Simulation summary

Na2 O2 Zn1 (space group Ibam) by PBE -> calculated direct band gap 1.399 eV
Be3 Cd3 S1 Se5 (space group P3m1) by PBE+D3 -> calculated direct band gap 0.962 eV
forsterite (Mg2SiO4) (space group Pnma), at 2.5 GPa by HSE06@PBE -> calculated direct band gap 6.854 eV; vs experimental value: Mg2SiO4 (forsterite, Pnma) at ambient pressure: band gap 8.8 eV
Al2 In1 O6 Sc1 (space group P-3m1), +2% uniaxial strain parallel to [11-20] by PBE -> calculated direct band gap 3.149 eV
Mg1 O2 Zn1 (space group P3m1), under biaxial strain of -2.25% in the (0001) plane, other dimensions fixed by GW (G0W0@PBEsol) -> calculated direct band gap 3.771 eV; vs experimental value: Mg1 O2 Zn1 (alloy, P63mc): band gap 4.5 eV (film)
B2 Ga1 N2 P1 (space group P3m1), at 15 GPa by GW (G0W0@PBE) -> calculated direct band gap 2.684 eV
CsCl-type thallium chloride by PW91 -> calculated direct band gap 1.861 eV; vs experimental value: smallest direct gap 3.42 eV
NaCl-type rubidium chloride by HSE06 -> calculated direct band gap 6.059 eV; vs experimental value: band gap 8.2 eV (rocksalt, 80 K, direct, Γ15(3/2)-Γ1 interband threshold, optical absorption)
Ag1 As1 Cl1 In1 (space group I212121), biaxially strained by +1% in the (001) plane by HSE06@PBE -> calculated direct band gap 1.191 eV
Si5Ge3 (space group P-43m) by GFN1-xTB (tight binding) -> calculated direct band gap 0.244 eV
TiPtSi (space group F-43m), +0.5% uniaxial strain along [001] by B3LYP -> calculated direct band gap 2.981 eV
S3 Se1 W2, isolated sheet, +1% in-plane uniaxial strain perpendicular to the shortest lattice vector by HSE06 -> calculated direct band gap 2.387 eV
Zn3SeTe2 (space group P3m1), -2% biaxial strain in the (0001) plane by HSE06@PBE -> calculated direct band gap 1.427 eV
MgCl2 (space group P42/mnm) by HSE06@PBE -> calculated direct band gap 5.959 eV; vs experimental value: MgCl2 (R-3m): band gap 7.5 eV (estimated from Cl K X-ray emission and absorption spectra)
Mo1 S1 Se1 (space group P-6m2), strained +4.5% in shear between [11-20] and [1-100] by HSE06@PBE -> calculated direct band gap 1.477 eV
ScIn2GaO6 (space group R3) by PBEsol0 -> calculated direct band gap 4.824 eV
N4 Si2 Zr1 (space group Pm) by BLYP -> calculated direct band gap 2.306 eV
cubic perovskite barium titanate, under biaxial strain of +1.6% in the (001) plane, other dimensions fixed by HSE06 -> calculated direct band gap 3.084 eV; vs experimental value: unstrained BaTiO3 (Pm-3m): band gap 3.41 eV (thermal gap from high-temperature equilibrium conductivity (above 600 C), conductivity minimum vs PO2)
sulphotsumoite (Bi3Te2S), biaxially strained by -2.4% in the (0001) plane by r²SCAN+D3(BJ) -> calculated direct band gap 0.243 eV
As1 Ga8 P7 (space group R3), biaxially strained by +1% in the (0001) plane by HSE06@PBE (remark: doubtful: the step to a band edge, which was taken from another method's bands, may not hold here) -> calculated direct band gap 0.335 eV
Mo4S5Se3 (space group Pm), -1.6% biaxial strain in the (001) plane by GFN1-xTB (tight binding) -> calculated direct band gap 1.569 eV
InNbO4 (indium niobate) (space group Cmmm), biaxially strained by +3.6% in the (010) plane by HSE06@PBE -> calculated direct band gap 3.819 eV
epsilon-FeSi (space group P213), +1% biaxial strain in the (111) plane by PBE0 -> calculated direct band gap 2.285 eV; vs experimental value: unstrained FeSi (cubic FeSi (B20), P213): smallest direct gap 0.07 eV (single crystal, 7 K, spectroscopic ellipsometry)
Fe1 S1 Se1 (space group Pmn21), under biaxial strain of +2.4% in the (100) plane, other dimensions fixed by GW (G0W0@PBEsol) -> calculated direct band gap 0.888 eV
Cl1 Ge1 P1 Yb1 (space group R3m) by r²SCAN+rVV10 (remark: 4f levels left out) -> calculated direct band gap 1.577 eV
Al1 Lu1 O7 Zr2 (space group Imma) by BLYP -> calculated direct band gap 1.254 eV
As1 H1 Li4 (space group I41/a), -1.5% uniaxial strain parallel to [001] by revPBE -> calculated direct band gap 1.438 eV
Sb4S3Se3, sheet by HSE06 -> calculated direct band gap 1.208 eV
Ga2 In1 Lu1 O6 (space group P-3m1) by PBE -> calculated direct band gap 1.685 eV
LiAlH4 (space group P-43m), +0.75% biaxial strain in the (110) plane by HSE06@PBE -> calculated direct band gap 6.502 eV
Ge1 O8 Si3 (space group P2/m), biaxially strained by +2% in the (001) plane by GW (G0W0@PBE) -> calculated direct band gap 5.630 eV
Ge7 Si1 (space group P3m1) by HSE06 -> calculated direct band gap 0.615 eV